Computed values

When CuGaSeTe (I-42d) is measured, the band gap is 1.5 eV (film, optical transmittance and reflectance). We ran r2SCAN+rVV10 on CuGaSeTe [Cc, No. 9] and found that its computed E_gap is 0.67 eV.
When ZnSnSe3 [C2221] is calculated with hybrid DFT (HSE06), the computed minimum direct energy gap is 1.84 eV.
When ErMg2S3 [P-3m1, No. 164] is calculated with DFT (r2SCAN), the bulk modulus K is 87 GPa.
We ran strained cells' stresses (r2SCAN+rVV10) on KAg3Sn4Si6As12 [R3m] (temperature: 300, bands: hse06, carriers: holes, doping: 19) and found that its longitudinal modulus used as AMSET input is 84 GPa.
When Ge4Mo3Zr2 [P21/c, No. 14] is calculated with DFT (r2SCAN), the computed E_gap is 0.00 eV.
When GeInNi3Si [P-6m2, No. 187] (element: In) is calculated with a learned potential, harmonic, on a structure that the potential relaxed and DFT didn't, the MLIP-predicted lowest ω_opt(Γ) (< 0 if imaginary) is 65 cm⁻¹, the ML-potential frequency of the top Gamma-point phonon excluding the LO shift is 375 cm⁻¹, the minimum phonon frequency over cell-doubling q-points with a machine-learned interatomic potential (negative values denote imaginary frequencies) is 56 cm⁻¹, the most negative phonon frequency (MLIP, 0 if no imaginary modes) is 0 cm⁻¹, the highest phonon wavenumber calculated with a machine-learning force field is 401 cm⁻¹ and the first moment of the normalised phonon DOS from a machine-learned potential is 194 cm⁻¹.
We ran DFT (r2SCAN) on Be2Si [Fm-3m] and found that its bulk modulus K is 101 GPa.
We ran DFT (r2SCAN) on the CLaRh(101) surface [P42/mmc, No. 131] and found that its E_vac − E_F is 2.76 eV.
We ran DFT (r2SCAN) on the (11-20) surface of DyGaSn [P63/mmc] and found that its surface formation energy is 0.55 J/m2.
We ran DFT (PBEsol) on AsMgPd [F-43m, No. 216] and found that its bulk modulus K is 97 GPa.
We ran DFT (r2SCAN) on the B4CP4Si(01-18) surface [R3m, No. 160] (remark: may be polar) and found that its surface formation energy is 2.51 J/m2.
We ran r2SCAN+U on ZnMn3Al8O16 [P-4m2] (remark: the magnetic order is undecided) and found that its total magnetic moment per atom is 0.18 Bohr magnetons per atom.
When Sc2Ir4ZnAl [P4/mmm] is calculated with DFT (r2SCAN), the theoretical density is 13.19 g/cm3, the energy relative to competing phases is 23 meV atom⁻¹, the cohesive energy is 6.09 eV per atom and the electronic density of states at the Fermi level N(E_F) is 0.34 per eV per atom.
When La4LuBiV6O24 [C2] is calculated with hybrid DFT (HSE06), the computed E_gap is 4.26 eV.
When Bi2Ca2Cd [Pnma, No. 62] is calculated with r2SCAN+rVV10, the κ_L along a at 300 K (BTE, r2SCAN) is 0.62 W/m·K, the b-axis κ_l at T = 300 K obtained by solving the BTE with the r²SCAN functional is 0.99 W/m·K, the c-axis lattice thermal conductivity at 300 K from the Boltzmann transport equation with r2SCAN is 0.79 W/m·K, the phonon mean free path at which the normalized cumulative κ_L reaches 0.5 (BTE with r2SCAN, T = 300 K) is 25.1 nm, the r2SCAN-BTE orientationally averaged lattice thermal conductivity at 300 K in the isotopically pure limit is 0.81 W/m·K and the relative weight of four-phonon processes in the scattering of heat-conducting phonons at 300 K (r2SCAN Boltzmann transport) is 16.4 %.
When KO6VW [Pna21, No. 33] is calculated with DFT (r2SCAN), the computed minimum direct energy gap is 2.65 eV.